{"formula": "CrSrF4", "sg": "I4/mcm", "xc": "r²SCAN+U", "dE_g/dP [meV/GPa]": 10.1, "calculated bandgap volume deformation potential α_V [eV]": -0.72, "calculated dE_g^dir/d ln V [eV]": 0.20, "volume scaling exponent of the magnetic moment": 0.03, "bulk modulus (K) [GPa]": 71.3}
{"formula": "TiV3O8", "sg": "Cc", "xc": "r²SCAN+U", "dE_g/dP [meV/GPa]": -28.5, "calculated bandgap volume deformation potential α_V [eV]": 4.77, "calculated dE_g^dir/d ln V [eV]": 3.42, "volume scaling exponent of the magnetic moment": 0.35, "bulk modulus (K) [GPa]": 168}
{"formula": "AlMgLiH6", "sg": "P321", "xc": "r²SCAN", "dE_g/dP [meV/GPa]": 80.5, "calculated bandgap volume deformation potential α_V [eV]": -3.82, "calculated dE_g^dir/d ln V [eV]": -3.78, "bulk modulus (K) [GPa]": 47.5}
{"formula": "Co5V4Sb5", "sg": "I-4", "xc": "r²SCAN", "dE_g/dP [meV/GPa]": 4.1, "calculated bandgap volume deformation potential α_V [eV]": -0.63, "calculated dE_g^dir/d ln V [eV]": -1.26, "bulk modulus (K) [GPa]": 152}
{"formula": "Sc7CoBr12", "sg": "R-3", "xc": "r²SCAN+rVV10", "dE_g/dP [meV/GPa]": -66.2, "calculated bandgap volume deformation potential α_V [eV]": 1.96, "calculated dE_g^dir/d ln V [eV]": 1.89, "bulk modulus (K) [GPa]": 29.5}
{"formula": "SnCs4Br6", "sg": "R-3c", "xc": "r²SCAN+rVV10", "dE_g/dP [meV/GPa]": -78.3, "calculated bandgap volume deformation potential α_V [eV]": 1.13, "calculated dE_g^dir/d ln V [eV]": 1.01, "bulk modulus (K) [GPa]": 14.5}
{"formula": "Sr3MnO5", "sg": "I4/mcm", "xc": "r²SCAN+U", "dE_g/dP [meV/GPa]": -3.0, "calculated bandgap volume deformation potential α_V [eV]": 0.26, "calculated dE_g^dir/d ln V [eV]": 0.33, "volume scaling exponent of the magnetic moment": 0.17, "bulk modulus (K) [GPa]": 89.0}
{"formula": "Sr2CaAsN", "sg": "P4/mmm", "xc": "r²SCAN+rVV10", "dE_g/dP [meV/GPa]": -15.6, "calculated bandgap volume deformation potential α_V [eV]": 0.90, "calculated dE_g^dir/d ln V [eV]": 0.90, "bulk modulus (K) [GPa]": 57.9}
{"formula": "C6H10N8S2", "sg": "C2/c", "xc": "r²SCAN+rVV10", "dE_g/dP [meV/GPa]": -104, "calculated bandgap volume deformation potential α_V [eV]": 1.43, "calculated dE_g^dir/d ln V [eV]": 1.62, "bulk modulus (K) [GPa]": 13.8}
{"formula": "DyMnO3", "sg": "Pnma", "xc": "r²SCAN+U", "remark": "4f levels left out; 4f moments left out", "dE_g/dP [meV/GPa]": -26.3, "calculated bandgap volume deformation potential α_V [eV]": 4.61, "calculated dE_g^dir/d ln V [eV]": 4.60, "volume scaling exponent of the magnetic moment": 0.16, "bulk modulus (K) [GPa]": 175, "measured": "bulk modulus = 170 GPa (orthorhombic perovskite, 300 K, synchrotron powder XRD in diamond anvil cell)"}
{"formula": "aluminum phosphate", "sg": "I-4", "xc": "r²SCAN", "dE_g/dP [meV/GPa]": 173, "calculated bandgap volume deformation potential α_V [eV]": -3.50, "calculated dE_g^dir/d ln V [eV]": -3.50, "bulk modulus (K) [GPa]": 20.3, "measured": "AlPO4 (phase not stated): bulk modulus = 36 GPa"}
{"formula": "IrLiK2F6", "sg": "Fm-3m", "xc": "r²SCAN", "dE_g/dP [meV/GPa]": 25.8, "calculated bandgap volume deformation potential α_V [eV]": -1.46, "calculated dE_g^dir/d ln V [eV]": -1.46, "bulk modulus (K) [GPa]": 56.5}